Computed values

We ran rVV10 on NpRu2 in Fd-3m, cubic (remark: doubtful) and found that its density of states within about 0.2 eV of the Fermi level is 2.114 states/eV per atom, its spin polarisation near the Fermi level is 45.71 % and its largest spin moment on one atom is 3.274 μB. We ran DFT (r2SCAN) on BaCrSe3 in Pm-3m, cubic (remark: not the ground state) and found that its lowest optical phonon at the zone centre (negative if imaginary) is -100.4 cm⁻¹. We ran LAK on Ca2WInO6 in Fm-3m, cubic (at 6 GPa) (remark: doubtful: the average over energy may be far from the value at the Fermi level itself, and can even change the other way) and found that its density of states within about 0.2 eV of the Fermi level is 0.721 states/eV per atom. We ran DFT (PBEsol) on Lu3O in P6_322, hexagonal (remark: without LO-TO splitting) and found that its top optical phonon is 321 cm⁻¹. When Ir2AlGa in Fm-3m, cubic is calculated with DFT-LDA, the energy of formation is -0.68 eV per atom. We ran PET-OMAD-S (machine-learned potential) on Pd3InSnBi in R3, rhombohedral and found that its volume is 20.0 Å³ per atom. We ran HSE06+D3(BJ) on C6H4S4 in P2_1/c, monoclinic (at 6 GPa) and found that its volume is 10.7 Å³ per atom. As measured, C6H4S4 (P21/c) at ambient pressure has a volume of 13.96 Å³/atom (150 K, diffraction). We ran SevenNet-0 (machine-learned potential) on Cd3Pb3S2Se4 in P3m1, trigonal and found that its energy of formation is -0.53 eV per atom. We ran DFT (PBEsol) on Sr2PtO4 in Cmmm, orthorhombic and found that its volume is 16.6 Å³ per atom. When KScRu2O6 in P4/mmm, tetragonal is calculated with LAK (remark: doubtful: it includes the strain energy of another functional's geometry), the energy of formation is -1.74 eV per atom. When Pb3Fe2O4Cl2 in I4/mmm, tetragonal is calculated with DFT (PBEsol), the volume is 16.2 Å³ per atom. We ran WC on Be3CdS4 in P-43m, cubic and found that its calculated smallest direct gap is 3.085 eV. When NbRuCo in P6_3/mmc, hexagonal is calculated with DFT (r2SCAN), the calculated band gap is 0.00 eV. When Ni2In-type calcium hydride (initial structure: P63/mmc) is calculated with DFT (PBEsol), the median energy of the optical transitions is 5.024 eV. We ran hybrid DFT (HSE06) on tetragonal SrC2 in I4/mmm and found that its calculated band gap is 2.79 eV. When TiPdNiGa in F-43m is calculated with vdW-DF3-opt1, the elastic constant C44 is 67.01 GPa and the Poisson's ratio (Hill average) is 0.428. When CoRh3P4S4 in R3, rhombohedral is calculated with evGW@r²SCAN, the calculated smallest direct gap is 2.329 eV. When La2Cu2Au3 in C2/m, monoclinic is calculated with MACE-MPA-0 (machine-learned potential), the bulk modulus is 81 GPa. When Sr3Al3Si2SbO14 in P321 is calculated with RS-DDH, the calculated smallest direct gap is 7.515 eV. We ran SevenNet-l3i5 (machine-learned potential) on PtCu15 in P-6m2, hexagonal and found that its bulk modulus is 158 GPa. When NbMoSi in Pnma, orthorhombic is calculated with DFT (r2SCAN), the density of states within about 0.4 eV of the Fermi level is 0.645 states/eV per atom. We ran hybrid DFT (HSE06) on SiSn in P3m1 (-2.25% biaxial strain in the (0001) plane) and found that its calculated smallest direct gap is 1.409 eV. We ran hybrid DFT (HSE06) on AgHg2AlSe4 in I-42m, tetragonal and found that its calculated band gap is 0.97 eV. When Nb8V in I4/mmm (-2.4% uniaxial strain along [001]) is calculated with DFT (PBEsol), the calculated band gap is 0.00 eV. We ran DFT (PBEsol) on MoRu8 in I4/mmm, tetragonal and found that its elastic constant C33 is 489.4 GPa, its elastic constant C44 is 244.8 GPa, its Poisson's ratio (Hill average) is 0.270, its longitudinal speed of sound in a polycrystal is 6.842 km/s, its transverse speed of sound in a polycrystal is 3.839 km/s and its elastic Debye temperature is 532.9 K. We ran DFT (PBEsol) on HfMoN2 in P-6m2, hexagonal and found that its density of states within about 0.2 eV of the Fermi level is 0.373 states/eV per atom. When La2NiSe4 in Fmmm is calculated with hybrid DFT (HSE06), the volume is 24.8 Å³ per atom. We ran PBEsol+DMFT on CrFe3S6 in R-3, rhombohedral and found that its largest lasting moment of a d shell in the paramagnet is 1.662 μB and its largest instantaneous moment of a d shell is 2.411 μB. When gold(III) chloride in P2_1/c, monoclinic ([001], [010] shear strain component = +1.5%) is calculated with OFR2, the calculated band gap is 1.21 eV. When Hf3VNi4 in P4/mmm, tetragonal is calculated with DFT (PBEsol), the volume is 14.5 Å³ per atom. We ran hybrid DFT (HSE06) on Ni7PtSn8 in P-3m1, trigonal (uniaxially strained by -0.75% along [1-100]) and found that its volume is 17.3 Å³ per atom. When silicon in C2/m, monoclinic (biaxially strained by +3.6% in the (010) plane) is calculated with hybrid DFT (HSE06), the lowest optical phonon at the zone centre (negative if imaginary) is 115.5 cm⁻¹.